DFT results

| crystal | space group | system | measured | functional | remark | result |
|---|---|---|---|---|---|---|
| LiHBrI | Pm | - | - | PET-MAD-S 1.6 (machine-learned potential) | without LO-TO splitting | top optical phonon 2360 cm⁻¹ |
| Na₂ZnGeTe₄ | I-4 | - | - | HISS+SOC | - | mean electron mass 0.97 electron masses |
| TiZr4S3Se7 | P3m1 | - | - | vdW-DF2 | - | volume 26.7 Å³ per atom |
| wurtzite-stannite Cu₂CdSiSe₄ | - | +3% [010] uniaxial strain | - | r2SCAN meta-GGA | - | energy relative to the unstrained cell 4.174 meV/atom; uniaxial stress, positive in tension 1.995 GPa |
| TaNbC₂ | P-6m2 | - | - | HSE06 hybrid DFT | - | energy of formation -0.53 eV per atom |
| CsRbY2Se4 | P-6m2 | - | - | DFT (PBEsol) | - | volume 30.4 Å³ per atom |
| Ga₂AlAsS₃ | Cm | - | - | PET-OMAD-S (machine-learned potential) | - | shear modulus (Hill average) 22.68 GPa; Young's modulus (Hill average) 56.47 GPa; highest zone-centre vibration of the computed cell 493.1 cm⁻¹; Poisson's ratio (Hill average) 0.245; longitudinal speed of sound in a polycrystal 4.315 km/s; transverse speed of sound in a polycrystal 2.509 km/s |
| Li₂AlIrO₄ | P2/m | - | - | N12 | - | lowest optical phonon at the zone centre (negative if imaginary) 111.6 cm⁻¹; mean electronic relative permittivity 4.357; long-wavelength refractive index (mean over directions) 2.087 |
| CsAlSi | P63/mmc | - | - | PET-OMAD-S (machine-learned potential) | - | lowest optical phonon at the zone centre (negative if imaginary) 38.15 cm⁻¹ |
| Ta₄SiC | P2/m | - | - | r2SCAN meta-GGA | - | density of states within about 0.4 eV of the Fermi level 0.383 states/eV per atom; highest zone-centre vibration of the computed cell 609.1 cm⁻¹; energy of mixing from Ta2C and Ta2Si in the P-3m1 structure 182.0 meV/atom |
| η-Ti3N2 | R-3m | - | - | OFR2 | - | volume 11.0 Å³ per atom |
| Cd₄SSe₂Te | Pmm2 | - | - | HSE06 hybrid DFT | - | calculated band gap 1.38 eV |
| Ba2Ir2RhAuB4 | C222 | - | - | DFT (PBEsol) | - | elastic Debye temperature 323.8 K |
| SrNiAuGa | R3m | - | - | MACE-MPA-0 (machine-learned potential) | without LO-TO splitting | top optical phonon 175 cm⁻¹ |
| RbCu₃SSe | P3m1 | - | - | r2SCAN meta-GGA | - | lowest optical phonon at the zone centre (negative if imaginary) 67.71 cm⁻¹ |
| In₂PbCl₆ | R3 | - | - | r2SCAN+rVV10 | doubtful: it includes the strain energy of another functional's geometry | energy of formation -1.32 eV per atom |
| Ba₂GeSe₄ | P2₁/m | - | volume 30.72 Å³/atom (diffraction) | PET-OMat-S (machine-learned potential) | - | volume 32.6 Å³ per atom |
| Cd₂SnO₄ | Pbam | (100) in-plane biaxial strain of -1.2% | unstrained Cd2SnO4 (Pbam): volume 12.51 Å³/atom (diffraction) | HSE06 hybrid DFT | - | volume 12.5 Å³ per atom |
| ZrTi₃N₄O₂ | Cm | - | - | r2SCAN+rVV10 | - | hole mass (harmonic mean over directions) 0.361 m_e |
| BaFeAsO6 | P312 | - | - | HSE06 hybrid DFT | not the ground state | mean electron mass 1.24 electron masses |
| Y3Mg2In | P4/mmm | - | - | HSE06 hybrid DFT | doubtful: it includes the strain energy of another functional's geometry | energy of formation -0.32 eV per atom |
| InGa₃As₂P₂ | Amm2 | - | - | DFT (PBEsol) | - | volume 22.7 Å³ per atom |
| double perovskite Ba₂CdWO₆ | Fm-3m | - | - | DFT-LDA | - | calculated band gap 2.97 eV |
| ScCuSe₂ | Pnma | - | - | DFT (PBEsol) | doubtful | static permittivity 21.0 |